{"formula": "titanium(IV) oxide", "sg": "P3₁21, no. 152", "case": "+0.5% uniaxial strain along [11-20]", "xc": "PBE", "computed lowest direct band-gap energy E_dir [eV]": 3.437, "experiment": "unstrained TiO2 (anatase, I41/amd): smallest direct gap = 3.5 eV"}
{"formula": "BiIn₂GaO₆", "sg": "R3, no. 146", "xc": "GW (G0W0@PBE)", "computed lowest direct band-gap energy E_dir [eV]": 3.497}
{"formula": "SnGeBi₄S₈", "case": "two-dimensional crystal", "xc": "PBEsol", "computed lowest direct band-gap energy E_dir [eV]": 0.866}
{"formula": "In₂GaAl₃Sb₆", "sg": "Cm, no. 8", "xc": "r2SCAN", "computed lowest direct band-gap energy E_dir [eV]": 0.526}
{"formula": "B1 aluminium nitride", "xc": "vdW-DF2", "computed lowest direct band-gap energy E_dir [eV]": 5.069, "experiment": "AlN (F-43m): smallest direct gap = 5.93 eV (film, spectroscopic ellipsometry)"}
{"formula": "tetragonal yttrium oxide chloride", "sg": "P4/nmm, no. 129", "case": "+3% biaxial strain in the (001) plane, other dimensions held", "xc": "HSE06@PBE", "computed lowest direct band-gap energy E_dir [eV]": 6.817}
{"formula": "MgSc₂C₂", "sg": "P6̄m2, no. 187", "case": "+1% biaxial strain in the (0001) plane", "xc": "HSE06", "computed lowest direct band-gap energy E_dir [eV]": 0.758}
{"formula": "GaAlO₃", "sg": "R3̄, no. 148", "case": "-0.75% biaxial strain in the (0001) plane", "xc": "PBE", "computed lowest direct band-gap energy E_dir [eV]": 4.021, "experiment": "GaAlO3 (alloy, R-3c): band gap = 6.45 eV (film, XPS energy-loss onset)"}